## SrPb2F6 (space group Immm)
r2SCAN meta-GGA results
lattice parameter along the a axis: 4.157 Å
b: 5.881 Å
cell parameter along the c axis: 12.46 Å
density: 6.715 g/cc
nearest-neighbor distance averaged over all atoms: 2.524 Å

## Mg2Pt6B (space group Fm-3m)
r2SCAN meta-GGA results
lattice parameter along the a axis: 8.080 Å
density: 15.49 g/cc
nearest-neighbor distance averaged over all atoms: 2.253 Å

## KCaBiI₆ (space group P312), +1.6% biaxial strain in the (0001) plane
r2SCAN meta-GGA results
lattice parameter along the a axis: 8.109 Å
cell parameter along the c axis: 7.499 Å
density: 4.082 g/cc
nearest-neighbor distance averaged over all atoms: 3.164 Å
shortest Bi–neighbor distance in the first coordination shell: 3.108 Å
longest Bi bond length in the first coordination shell: 3.108 Å

## Ba₂GaAl (space group R3m), +4.5% biaxial strain in the (0001) plane
r2SCAN meta-GGA results
lattice parameter along the a axis: 4.699 Å
density: 3.504 g/cc
nearest-neighbor distance averaged over all atoms: 3.154 Å
shortest Al–neighbor distance in the first coordination shell: 2.713 Å
longest Al bond length in the first coordination shell: 2.713 Å

## Sc₃Pd₂Ni (space group P4/mmm), -3% uniaxial strain along [110]
r2SCAN meta-GGA results
lattice parameter along the a axis: 3.189 Å
cell parameter along the c axis: 10.00 Å
density: 6.640 g/cc
nearest-neighbor distance averaged over all atoms: 2.744 Å
shortest Sc–neighbor distance in the first coordination shell: 2.697 Å
longest Sc bond length in the first coordination shell: 3.455 Å

## RbLiSnCl₆ (space group P312), at 2 GPa
r2SCAN meta-GGA results
lattice parameter along the a axis: 6.397 Å
cell parameter along the c axis: 6.885 Å
density: 2.884 g/cc
nearest-neighbor distance averaged over all atoms: 2.521 Å
shortest Sn–neighbor distance in the first coordination shell: 2.439 Å
longest Sn bond length in the first coordination shell: 2.439 Å

## BaNiO₃ (space group P6₃mc), -1.5% uniaxial strain along [11-20]
DFT (PBEsol) results
lattice parameter along the a axis: 5.587 Å
cell parameter along the c axis: 4.790 Å
density: 6.322 g/cc
nearest-neighbor distance averaged over all atoms: 2.045 Å
shortest Ba–neighbor distance in the first coordination shell: 2.760 Å
longest Ba bond length in the first coordination shell: 3.491 Å
measured: unstrained BaNiO3 (P63mc): a = 5.631, c = 4.808 Å (diffraction)

## FeRh₃Al₂ (space group P4/mmm)
r2SCAN meta-GGA results
lattice parameter along the a axis: 2.976 Å
cell parameter along the c axis: 8.988 Å
density: 8.731 g/cc
nearest-neighbor distance averaged over all atoms: 2.574 Å
shortest Fe–neighbor distance in the first coordination shell: 2.599 Å
longest Fe bond length in the first coordination shell: 2.599 Å

## GaAl4N5 (space group R3m), at 2 GPa
r2SCAN meta-GGA results
lattice parameter along the a axis: 3.098 Å
cell parameter along the c axis: 37.95 Å
density: 3.912 g/cc
nearest-neighbor distance averaged over all atoms: 1.887 Å
shortest Ga–neighbor distance in the first coordination shell: 1.919 Å
longest Ga bond length in the first coordination shell: 1.953 Å

## Li₂GeSSe₂ (space group Cmc2₁)
HSE06 hybrid DFT results
lattice parameter along the a axis: 12.38 Å
b: 7.046 Å
cell parameter along the c axis: 6.246 Å
density: 3.373 g/cc
nearest-neighbor distance averaged over all atoms: 2.367 Å

## TiNb₂ (space group Cmmm)
r2SCAN meta-GGA results
lattice parameter along the a axis: 4.611 Å
b: 14.01 Å
cell parameter along the c axis: 3.282 Å
density: 7.323 g/cc
nearest-neighbor distance averaged over all atoms: 2.810 Å

## Ca₄Cd (space group P1̄)
r2SCAN meta-GGA results
lattice parameter along the a axis: 3.847 Å
b: 7.199 Å
cell parameter along the c axis: 7.201 Å
density: 2.443 g/cc
nearest-neighbor distance averaged over all atoms: 3.304 Å
average bond length from Ca to its 2 closest atoms: 3.306 Å

## Cu₂CdSiSSe₃ (space group Cm)
HSE06 hybrid DFT results
lattice parameter along the a axis: 8.010 Å
b: 8.051 Å
cell parameter along the c axis: 6.708 Å
density: 5.096 g/cc
nearest-neighbor distance averaged over all atoms: 2.298 Å
β (conventional cell): 126.1 °

## CuSiAsS (space group R3m)
r2SCAN meta-GGA results
lattice parameter along the a axis: 3.774 Å
cell parameter along the c axis: 18.50 Å
density: 4.336 g/cc
nearest-neighbor distance averaged over all atoms: 2.219 Å

## YGe (space group P21/m)
r2SCAN meta-GGA results
lattice parameter along the a axis: 4.287 Å
b: 3.955 Å
cell parameter along the c axis: 5.776 Å
density: 5.900 g/cc
nearest-neighbor distance averaged over all atoms: 2.829 Å
average bond length from Ge to its 2 closest atoms: 2.687 Å

## InPS₃ (space group Immm)
r2SCAN meta-GGA results
lattice parameter along the a axis: 7.022 Å
b: 7.892 Å
cell parameter along the c axis: 8.984 Å
density: 3.228 g/cc
nearest-neighbor distance averaged over all atoms: 2.269 Å
average bond length from In to its 13 closest atoms: 3.535 Å